BTaO4 (I41/amd): theory against experiment

Lattice constant c. Calculations give 5.482 Å with r2SCAN meta-GGA, 5.484 Å with DFT (PBEsol) and 5.526 Å with DFT (PBE). Experiment gives 5.486 Å (diffraction).